DFT results

Q: What does DFT (r2SCAN) give for TiTaWAl in F-43m?
A: The V/N is 16.4 Å³/atom.

Q: What does DFT (r2SCAN) give for HfTa$_{3}$CN$_{3}$ in P3m1?
A: The V/N is 10.9 Å³/atom.

Task: estimate the DFT (r2SCAN) result for AgNi$_{2}$Sn in P4/mmm.
Answer: V/N 14.4 Å³/atom

Task: estimate the hybrid DFT (HSE06) result for Pd$_{3}$Sn in Pmmn.
Answer: V/N 15.9 Å³/atom
In experiments on Pd3Sn (Pm-3m), the volume is 15.61 Å³/atom (diffraction).

Q: What does HSE06+D3(BJ) give for ordered TiS$_{2}$Br$_{1.5}$Cl$_{0.5}$ in P1?
A: The V/N is 22.2 Å³/atom.

Task: estimate the optB88-vdW result for CsScSeTe in R3m.
Answer: V/N 32.4 Å³/atom

Task: estimate the hybrid DFT (HSE06) result for Sr$_{2}$AlNbO$_{6}$ in P4/mmm.
Answer: V/N 12.0 Å³/atom

Task: estimate the hybrid DFT (HSE06) result for TiMo$_{2}$CN$_{2}$ in P3m1.
Answer: V/N 9.9 Å³/atom

Task: estimate the DFT (LDA) result for SrAg2GeP in I4mm.
Answer: V/N 19.4 Å³/atom

Task: estimate the vdW-DF3-opt1 result for Ti$_{2}$Sn$_{3}$S$_{10}$ in P-3m1.
Answer: V/N 21.1 Å³/atom

Q: What does vdW-DF-C09 give for ZrS$_{2}$ in R-3m (under 1.5 GPa pressure)?
A: The V/N is 21.6 Å³/atom.

Task: estimate the DFT (PBEsol) result for Ni5AuSn6 in R-3 (at 8 GPa).
Answer: V/N 16.7 Å³/atom